crystal, symmetry, system, lab value, functional, remark, result
Hf3InN, #221, fixed Ti3InN cell, -, MS2, -, calculated band gap 0.00 eV
Se2S, #4, -3.6% biaxial strain parallel to (001), -, rev-vdW-DF2, doubtful: it relaxed to a cell whose proportions differ from the given one's by over 8%, V/N 24.1 Å³ per atom
Mn2B, Fddd, +3.6% shear strain between [001] and [100], -, SCAN, -, mean density of states in a window of roughly ±0.4 eV centred on EF 0.911 states/eV per atom
ZrTaRu2, #123, +2.4% uniaxial strain parallel to [100], -, PET-OMat-S (machine-learned potential), -, V/N 16.7 Å³ per atom
C4H10Br2CuN10, #2, at 8 GPa, "C4H10Br2CuN10 (P-1) at ambient pressure: volume = 11.06 Å³/atom (295 K, diffraction)", r2SCAN+rVV10, -, V/N 8.5 Å³ per atom
monoclinic tungstic oxide, #14, strained +3% in shear between [010] and [001], "unstrained WO3 (P21/c): electron mass = 0.9 m_e (298 K, approximate value)", PBEsol, -, CBM effective mass 0.39 m_0
MgCo2Sn, #123, -, -, LDA, -, B0 153 GPa
sodium iron trifluoride, #63, -, "NaFeF3 (Pnma): ordered moment = 4.25 μB (for Fe, at 2 K, by neutron diffraction, on a powder)", WC, -, mean density of states in a window of roughly ±0.2 eV centred on EF 0.625 states/eV per atom; DOS spin polarization near EF -100 %; largest local magnetic moment (spin contribution) 3.392 μB